According to Stillinger-Weber (force field), Zn4HgSe3Te2 (space group No. 160) has an average volume per atom of 26 A^3/atom.

According to r²SCAN+D3(BJ), indium iodide (InI3) (space group No. 14) (ε_biax = -1.5% in the (001) plane) has an average volume per atom of 43 A^3/atom.

According to SevenNet-l3i5 (machine-learned potential), Au7Cu3 (space group C2) has an average volume per atom of 16 A^3/atom.

According to GGA-PBEsol, tantalum vanadium selenide (Ta3VSe10) (space group No. 8) (ε_biax = -1% in the (001) plane) has an average volume per atom of 28 A^3/atom.

At the vdW-DF level, Ni2InSn intermetallic (space group No. 99) (under 4 GPa) shows an average volume per atom of 17 A^3/atom.

At the LDA level, scandium thallium sulfide (ScTlS2) (space group No. 194) (ε_biax = -2% in the (10-10) plane) shows an average volume per atom of 21 A^3/atom.

At the vdW-DF-cx level, rock-salt ScN (space group Fm-3m) shows an average volume per atom of 11 A^3/atom. Experimentally, it has a volume of 10.94 Å³/atom (diffraction).

At the PET-OMat-S (machine-learned potential) level, β-GaN (under 1.5 GPa) shows an average volume per atom of 12 A^3/atom. Experimentally, GaN (P63mc) at ambient pressure has a volume of 11.52 Å³/atom (diffraction).

At the GGA-PBEsol level, Al2Ga4P5As (space group No. 25) (-1% [010] uniaxial strain) shows an average volume per atom of 21 A^3/atom.

At the PET-OMAD-S (machine-learned potential) level, Pd5Ge2Si3 (space group No. 12) (under 4 GPa) shows an average volume per atom of 15 A^3/atom.

According to GGA-PBEsol, zirconium tantalum titanium silicide (ZrTaTi2Si4) (space group No. 65) (+0.5% [100] uniaxial strain) has an average volume per atom of 15 A^3/atom.

According to GGA-PBE, TaSbO5 (space group I4mm) has an average volume per atom of 19 A^3/atom.